DFT results

HISS+SOC predicts that a (100)-oriented surface of InAl4Sb5 in #119 (d_slab = 4.4 Å) has a calculated min. direct gap of 1.993 eV.
HISS gives a (110)-oriented surface of CsInBr3 in #225 (d_slab = 16.1 Å) a calculated min. direct gap of 2.219 eV.
AM05 gives a (0001)-oriented surface of AgSnCl3 in #148 (d_slab = 12.0 Å) a calculated min. direct gap of 2.788 eV.
In the lab, InAs0.50Sb0.50 (alloy, zinc blende, F-43m) shows a band gap of 0.11 eV (film, 5 K, magneto-infrared transmission). HSE06 gives a (110)-oriented surface of In2AsSb in #26 (d_slab = 15.4 Å) a calculated min. direct gap of 0.918 eV.
sX-LDA predicts that a (100) thin film of Ba2OHI (about 12 Å thick, orientation given in the ordered crystal's axes, with calcium in place of the outermost barium) has a calculated min. direct gap of 3.945 eV.
HSE06 predicts that a (010)-oriented surface of Cu2CdSiS3Se in #8 (d_slab = 15.5 Å) has a calculated min. direct gap of 2.380 eV.
HSE06+D3 predicts that an atomically thin sheet of Al2Te5 in #12 (number of layers: 1) has a calculated min. direct gap of 2.136 eV.
HSE03 predicts that the (110) surface of Ba2AuP in Fm-3m (13.8 Å film) has a calculated min. direct gap of 0.927 eV.
r2SCAN+rVV10 gives a (100)-oriented surface of Mg2Sn2GeO8 in #12 (d_slab = 10.0 Å) a calculated min. direct gap of 3.367 eV.
GW (G₀W₀@PBEsol) predicts that a (010)-oriented surface of Ca2SiS4 in #70 (d_slab = 11.9 Å) has a calculated min. direct gap of 4.814 eV.
HSE06@PBE predicts that MgS in #186 has a calculated min. direct gap of 4.489 eV.
HSE06 gives CuIn2AsTe2 in #119 a calculated min. direct gap of 0.584 eV and a hole effective mass (harmonic mean over directions) of 0.144 m₀.
HISS predicts that the (100) surface of FrNa2SbS4 in I-42m (11.0 Å film) has a calculated min. direct gap of 3.861 eV.
Experimentally, Cu2ZnI4 (I-42m) has a band gap of 3.1 eV (film, optical absorption). sX-LDA predicts that a (101)-oriented surface of Cu2ZnI4 in #121 (d_slab = 5.3 Å) has a calculated min. direct gap of 3.817 eV.
HISS predicts that an atomically thin sheet of SnGeS2Se2 in #11 (4-layer slab) has a calculated min. direct gap of 1.338 eV and a hole effective mass (harmonic mean over directions) of 0.431 m₀.
HSEsol gives ScIn2N3 in #71 a calculated min. direct gap of 2.438 eV.